Computed values

formula; space group; case; method; remark; result; lab value
Cd1 Co3 O4; P3m1; -; GGA-PBE; -; V/N 12.9 A^3/atom; -
RhGe; P63mc; -; GGA-PBEsol; -; DOS within ~0.2 eV of EF 0.521 states/eV per atom; -
ordered Sn0.25Si0.75O2; Cmmm; uniaxial strain ε = +2.4% along [100]; rigid-ion Morse (force field); -; V/N 9.3 A^3/atom; -
O6 Pb1 Pt2 Sr1; P-6m2; -; GGA-PBEsol; -; E_form -1.12 eV per atom; -
ordered Na0.5Li0.5TaO3; R3; -; GGA-PBE; -; E_form -2.66 eV per atom; -
N3 Nb1 Ta2; R32; -1.6% isotropic strain within the (10-10) plane; DFT-LDA; -; calculated energy band gap 0.00 eV; -
ordered Au3Sn0.5Ge0.5; Pmm2; -; GGA-PBEsol; -; V/N 17.9 A^3/atom; -
NaCuO; F-43m; -; SevenNet-0 (machine-learned potential); -; V/N 12.6 A^3/atom; NaCuO (I4/m): volume = 15.31 Å³/atom (diffraction)
As2 Ga1 In2 Sb1; P3m1; uniaxial strain ε = -1.6% along [0001]; GGA-PBEsol; -; "DOS within ~0.2 eV of EF 0.076 states/eV per atom; strain energy 1.978 meV/atom; uniaxial stress (tension positive) -1.388 GPa"; -
Hf1 Te2; -; ultrathin sheet; r²SCAN; -; EA 4.74 eV; -
Ag1 Mn1 Si1; F-43m; -; r²SCAN; without LO-TO splitting; ω_max(Γ) 234 1/cm; -
WMoSTe3; P3m1; -1% biaxial strain in the (0001) plane; rev-vdW-DF2; -; V/N 22.9 A^3/atom; -
Cu1 Mg1 O8 W2; P2; -; PET-OMat-S (machine-learned potential); -; wavenumber of the lowest-lying optical phonon at the Brillouin zone centre (negative if imaginary) 100.7 1/cm; -
Cd5S3Se2; R3m; +2% biaxial strain in the (0001) plane; GGA-PBEsol; -; V/N 26.7 A^3/atom; -
RbKH2; P4/mmm; -; GGA-PBE; -; "wavenumber of the lowest-lying optical phonon at the Brillouin zone centre (negative if imaginary) 69.90 1/cm; mean electronic dielectric constant ε∞ 2.769; directionally averaged long-wavelength refractive index 1.664; optical anisotropy Δn (ne − no) -0.002"; -
ordered HgSe0.5Te0.5; P3m1; uniaxial strain ε = -2.4% along [11-20]; GGA-PBEsol; -; "lattice parameter a 4.493 angstrom; lattice constant c 7.371 angstrom; ρ_calc 7.982 g/cc; mean nearest-neighbour distance 2.693 angstrom; minimum first-shell coordination distance d_min of Te 2.787 angstrom; largest Te–ligand distance in the first coordination shell 2.826 angstrom"; -
ordered Si0.5Sn0.25Ge0.25O2; Cmm2; -; DFT-LDA; -; effective mass of electrons 0.31 m₀; -
Hf3Si3N8; Pm; -; GGA-PBEsol; -; V/N 13.0 A^3/atom; -
ordered Mg0.75Zn0.25Te; Cmmm; -; HSE06@PBE; -; calculated smallest direct gap 0.900 eV; -
YbSnWO6; P4mm; -; r²SCAN; -; V/N 13.4 A^3/atom; -
Co2 Fe3 Pt1; P-3m1; -; EAM (force field); -; "polycrystalline shear modulus in the Voigt-Reuss-Hill approximation 80.36 GPa; isotropic Young's modulus in the Voigt–Reuss–Hill (VRH) scheme 215.8 GPa; C11 376.8 GPa; C12 170.6 GPa; C13 139.4 GPa; C33 404.7 GPa"; -
ordered Mg0.5Cd0.5GeO2; Pm; -; GGA-PBE; -; E_form -1.40 eV per atom; -
Al; Fm-3m; -; PW91; doubtful: it includes the strain energy of another functional's geometry; energy difference ΔE with respect to the P63/mmc phase -15.51 meV/atom; -
Mg3PH3; Pm-3m; -; PET-OMat-S (machine-learned potential); without LO-TO splitting; ω_max(Γ) 632 1/cm; -
Sb2 Se5 Sn2; Cm; -; GGA-PBEsol; -; V/N 27.4 A^3/atom; -
Ni3 Pd1 Si4; Pm; uniaxial strain ε = +3.6% along [001]; PET-OMat-S (machine-learned potential); -; V/N 13.0 A^3/atom; -
Al5 Cu3 Zn2; Cm; uniaxial strain ε = -2.4% along [001]; DFT-LDA; -; "DOS within ~0.2 eV of EF 0.224 states/eV per atom; strain energy 2.707 meV/atom; uniaxial stress (tension positive) -2.958 GPa"; -
ordered Hg0.5Cd0.5Se0.5Te0.5; Amm2; -; PET-OMat-S (machine-learned potential); -; E_form -0.20 eV per atom; -
ordered Ta0.5Nb0.5Re; P2/m; -; rev-vdW-DF2; -; "DOS within ~0.2 eV of EF 0.559 states/eV per atom; average electron speed at the Fermi level 6.294 10⁵ m/s"; -
ordered AuCl0.5I0.5; Amm2; -; rev-vdW-DF2; -; "DOS within ~0.2 eV of EF 0.151 states/eV per atom; average electron speed at the Fermi level 4.767 10⁵ m/s"; -
F4 Mg1 Ni1; Cmmm; -; HSE; -; net magnetic moment μ 0.33 Bohr magnetons per atom; -
ordered GeS0.5Se0.5; Pmc21; -; optB88-vdW; -; relative energy vs. Pmn21 ordering -0.356 meV/atom; -